Simulation summary

compound  space group  functional  result  measured
cubic V  Im-3m  r²SCAN  Debye temperature from elastic wave velocities 304.1 K  Debye temperature = 399 K (compiled low-temperature limit)
monoclinic AlAg  P2/m  LDA  cell volume per atom 15.8 A^3/atom  AlAg (R-3m): volume = 17.18 Å³/atom (diffraction)
ZnO  F-43m  rigid-ion Morse (force field)  cell volume per atom 11.7 A^3/atom  ZnO (P63mc): volume = 11.90 Å³/atom (293 K, diffraction)
cubic Ti3ZrN4  Pm-3m  GGA-PBE  formation energy from the elements -1.66 eV per atom  -